Computed values

Calculations on a two-dimensional structure of GaSe (gallium(II) selenide) with HSE06@PBE yield a theoretical band gap of 2.85 eV.

Calculations on BiAuNCl in R3m with rVV10 yield a theoretical band gap of 0.00 eV.

Calculations on a two-dimensional structure of CrPCl (180°-twisted bilayer, P-on-P stacking) with LDA yield a theoretical band gap of 0.00 eV.

Calculations on a two-dimensional structure of SnSSe (bilayer, parallel stacking, S over Se) with r²SCAN+D3(BJ) yield a theoretical band gap of 1.00 eV.

With AM05, we obtain for NbO2F in P4/mmm a theoretical band gap of 0.97 eV. Experiment gives NbO2F (alloy, Pm-3m) a band gap of 3.29 eV (UV-vis diffuse reflectance).

With B3PW91, we obtain for alpha-tin(II) sulfide in Pnma a theoretical band gap of 1.72 eV. As measured, SnS (Pnma) has a band gap of 1.1 eV.

Calculations on In3As2Sb in P3m1 with PBEsol yield a theoretical band gap of 0.00 eV.

Calculations on GeNbCSn in P3m1 with PBEsol yield a theoretical band gap of 0.00 eV.

Calculations on ordered NiGe0.5Si0.5 in Pmn2_1 with rSCAN yield a theoretical band gap of 0.00 eV.

With PBEsol, we obtain for Al3InAs2P2 in Amm2 (3/3 superlattice) a theoretical band gap of 1.18 eV.

With PBEsol, we obtain for HgAlGaS4 (mercury aluminum gallium sulfide) in P2 (2/2 superlattice) a theoretical band gap of 1.87 eV.

Calculations on Hf2SeTe3 in P3m1 with LDA yield a theoretical band gap of 0.00 eV.